{"formula": "cubic SrTiO3", "case": "(111) in-plane biaxial strain of +2.4%", "experiment": "unstrained SrTiO3 (cubic perovskite, Pm-3m): a = 3.9 Å (ceramic, 298 K, powder XRD), density = 5.116 g/cm³ (X-ray density)", "xc": "PBEsol", "a-axis length [Å]": 3.935, "mass per unit volume [g cm⁻³]": 5.005, "mean nearest-neighbour distance [Å]": 2.123, "shortest Ti–X distance (X in the first shell) [Å]": 1.968, "maximum first-shell bond length around titanium [Å]": 1.968, "perpendicular strain ε⊥ along the (111) normal [%]": -1.458}
{"formula": "Pd3TeSSe4", "sg": "P3m1, no. 156", "case": "(0001) in-plane biaxial strain of +1%", "xc": "r2SCAN+D3(BJ)", "a-axis length [Å]": 3.812, "cell length c [Å]": 14.39, "mass per unit volume [g cm⁻³]": 7.291, "mean nearest-neighbour distance [Å]": 2.535, "shortest Pd–X distance (X in the first shell) [Å]": 2.486, "maximum first-shell bond length around palladium [Å]": 2.626}
{"formula": "NbWRu2Rh2", "sg": "Imm2, no. 44", "xc": "r²SCAN", "a-axis length [Å]": 4.980, "unit-cell parameter b [Å]": 5.047, "cell length c [Å]": 7.192, "mass per unit volume [g cm⁻³]": 12.58, "mean nearest-neighbour distance [Å]": 2.647}
{"formula": "double perovskite Ca3WO6", "case": "pressure: 3 GPa", "experiment": "Ca3WO6 (P21/c): a = 5.54, b = 5.79 Å (powder XRD, on the paper's own axes)", "xc": "HSE06", "a-axis length [Å]": 5.503, "unit-cell parameter b [Å]": 5.786, "cell length c [Å]": 9.646, "mass per unit volume [g cm⁻³]": 5.250, "mean nearest-neighbour distance [Å]": 2.028, "shortest O–X distance (X in the first shell) [Å]": 1.907}